α-V2O5 in Pmmn by DFT (r2SCAN) -> average electron effective mass 2.76 mₑ
Pb5SSe4 in Immm, +3.6% uniaxial strain along [001], other dimensions held by DFT (PBE) -> average electron effective mass 0.15 mₑ
Ga<sub>3</sub>As<sub>2</sub>Sb in I-4m2, tetragonal, at the lattice parameters of In<sub>3</sub>As<sub>2</sub>Sb by PBE0 (remark: doubtful: the run may have ended in a false, metastable or unconverged electronic or spin state) -> theoretical lowest direct band-gap energy E<sub>dir</sub> 0.300 eV
Si5Ge3 in P-43m, at 1.5 GPa by GW (G0W0 from PBE) -> theoretical band-gap energy 0.88 eV
MoTaTe<sub>4</sub> in P-6m2, hexagonal by LDA (VWN) -> theoretical band-gap energy 0.00 eV
orthorhombic BTO, ε<sub>biax</sub> = +3% in the (001) plane, all other strains zero by DFT (PBEsol) -> theoretical band-gap energy 2.15 eV [observed: unstrained BaTiO3 (tetragonal perovskite): band gap 3.2 eV (approximate value)]
SnO in Pmn21 by PBE+D3(BJ) -> harmonic average of the effective mass of holes over crystal directions 0.895 mₑ
germanium (Ge) in Cmcm, orthorhombic by CHGNet 0.3.0 (machine-learned potential) (remark: without LO-TO splitting) -> highest Γ-point phonon frequency 195 cm⁻¹ [observed: Ge (Fd-3m): highest zone-centre phonon 301 cm⁻¹ (Raman spectroscopy)]